Q: What does GLLB-SC give for vacancy-ordered double perovskite Rb2SnBr6 in Fm-3m (remark: doubtful)?
A: The hole eff. mass (directional harmonic avg.) is 1.515 m0.

Task: estimate the DFT (PBE) result for KBiZr2O6 in Pmm2 (+3.6% uniaxial strain along [010], other dimensions held) (remark: doubtful).
Answer: hole eff. mass (directional harmonic avg.) 1.944 m0 and strain energy 10.70 meV per atom

Task: estimate the WC result for PbCaTi2O6 (lead calcium titanium oxide) in I-42m (remark: doubtful).
Answer: hole eff. mass (directional harmonic avg.) 1.199 m0

Task: estimate the GFN1-xTB (tight binding) result for ordered Ge0.2Si0.8 in R3m (+2% uniaxial deformation along [0001]).
Answer: hole eff. mass (directional harmonic avg.) 0.277 m0, strain energy 3.673 meV per atom and σ (uniaxial, tension positive) 2.612 GPa

Task: estimate the r2SCAN meta-GGA result for CdZn4S3Se2 in R3m.
Answer: hole eff. mass (directional harmonic avg.) 0.407 m0

Task: estimate the r2SCAN meta-GGA result for Al3PAs2 in I-4m2 (constrained to the Ga3PAs2 lattice).
Answer: hole eff. mass (directional harmonic avg.) 0.298 m0

Q: What does DFT (PBE) give for YScAlN3 (yttrium scandium aluminum nitride) in P3m1 (+1.6% [1-100] uniaxial strain, lateral dimensions fixed)?
A: The hole eff. mass (directional harmonic avg.) is 0.431 m0, the strain energy is 2.942 meV per atom and the σ (uniaxial, tension positive) is 5.301 GPa.

Task: estimate the DFT (PBE) result for Tl3AsS3 in R3m.
Answer: hole eff. mass (directional harmonic avg.) 1.001 m0

Q: What does mBJ give for Ba3Sn2TiO9 (barium tin titanium oxide) in P4/mmm?
A: The hole eff. mass (directional harmonic avg.) is 2.071 m0.

Q: What does DFT (PBE) give for Cu2O in Pn-3m (+2.4% biaxial strain in the (110) plane) (remark: doubtful: the gap is so narrow that the bands may be inverted)?
A: The hole eff. mass (directional harmonic avg.) is 0.412 m0.
In the lab, unstrained Cu2O (cuprite, Pn-3m) shows a hole mass of 0.58 m_e.

Q: What does DFT-LDA give for ordered Sn0.125Si0.875C in Pm?
A: The hole eff. mass (directional harmonic avg.) is 0.695 m0.

Task: estimate the SCAN result for NaHSeO4 in P2_1/c (remark: doubtful).
Answer: hole eff. mass (directional harmonic avg.) 6.471 m0

Q: What does PBE+D3 give for Ga4Al4P7As in P3m1 (-0.5% uniaxial strain along [0001])?
A: The hole eff. mass (directional harmonic avg.) is 0.289 m0.

Q: What does DFT (PBE) give for In3GaTe4 in I422 (+4.5% biaxial strain in the (001) plane) (remark: doubtful: the gap is so narrow that the bands may be inverted)?
A: The hole eff. mass (directional harmonic avg.) is 0.457 m0.

Q: What does r2SCAN meta-GGA give for Ga2Al2SbPAs2 in Aem2?
A: The hole eff. mass (directional harmonic avg.) is 0.207 m0 and the E − E(Fmm2 ordering) is 9.679 meV per atom.

Q: What does GFN1-xTB (tight binding) give for 39R-SiC in R3m (+2.25% uniaxial strain along [0001])?
A: The hole eff. mass (directional harmonic avg.) is 1.067 m0.
In experiments on unstrained SiC (4H, P63mc), the hole mass is 1 m_e (300 K).

Task: estimate the DFT (PBE) result for LiCuCl2 (lithium copper chloride) in R-3m.
Answer: hole eff. mass (directional harmonic avg.) 2.035 m0

Task: estimate the rSCAN result for BaPbHf2O6 (barium lead hafnium oxide) in P4/mmm (pressurized to 10 GPa) (remark: doubtful).
Answer: hole eff. mass (directional harmonic avg.) 1.490 m0

Q: What does revPBE+D3(BJ) give for Rb4ZnPAs in R3m?
A: The hole eff. mass (directional harmonic avg.) is 2.002 m0.

Q: What does DFT-LDA give for In2Ga2AlN5 (indium gallium aluminum nitride) in R3m (remark: doubtful)?
A: The hole eff. mass (directional harmonic avg.) is 0.651 m0.

Task: estimate the mBJ result for MgGeO3 in R32 (-1.6% (11-20) biaxial strain) (remark: doubtful).
Answer: hole eff. mass (directional harmonic avg.) 3.106 m0

Q: What does r2SCAN meta-GGA give for a sheet of Mo2SeS3 (+1.6% uniaxial strain along a shortest lattice vector) (remark: doubtful)?
A: The hole eff. mass (directional harmonic avg.) is 0.561 m0.

Task: estimate the DFT-LDA result for ScGaO3 (scandium gallium oxide) in Cm (remark: doubtful).
Answer: hole eff. mass (directional harmonic avg.) 1.978 m0

Q: What does DFT (PBEsol) give for Mg2SnSiO6 in R3 (remark: doubtful)?
A: The hole eff. mass (directional harmonic avg.) is 2.082 m0.

Task: estimate the DFT (PBE) result for ScLuO3 (scandium lutetium oxide) in R32 (remark: doubtful).
Answer: hole eff. mass (directional harmonic avg.) 1.739 m0

Q: What does DFT (PBE) give for ordered Mg0.2Zn0.8O in R3m?
A: The hole eff. mass (directional harmonic avg.) is 0.569 m0.

Q: What does SCAN give for TiSiC2 in P63mc (-1.6% biaxial strain in the (11-20) plane)?
A: The hole eff. mass (directional harmonic avg.) is 1.446 m0, the strain energy is 7.745 meV per atom and the direction-averaged in-plane stress σip (positive for tension) is -6.682 GPa.

Task: estimate the DFT-LDA result for WMoS2Se2 in Pm.
Answer: hole eff. mass (directional harmonic avg.) 0.759 m0

Task: estimate the DFT-LDA result for Cs2Pt3S2Se2 in Fmm2 (+1.5% uniaxial strain along [100]).
Answer: hole eff. mass (directional harmonic avg.) 1.091 m0

Task: estimate the DFT (PBEsol) result for CaCdHg6S8 (calcium cadmium mercury sulfide) in P-42m (pressurized to 8 GPa).
Answer: hole eff. mass (directional harmonic avg.) 0.244 m0

Q: What does r2SCAN+D3(BJ) give for ordered Na2S0.5Se0.5 in Amm2?
A: The hole eff. mass (directional harmonic avg.) is 0.557 m0.

Task: estimate the DFT (PBEsol) result for Sc2In2BN5 in Cm (remark: doubtful).
Answer: hole eff. mass (directional harmonic avg.) 0.708 m0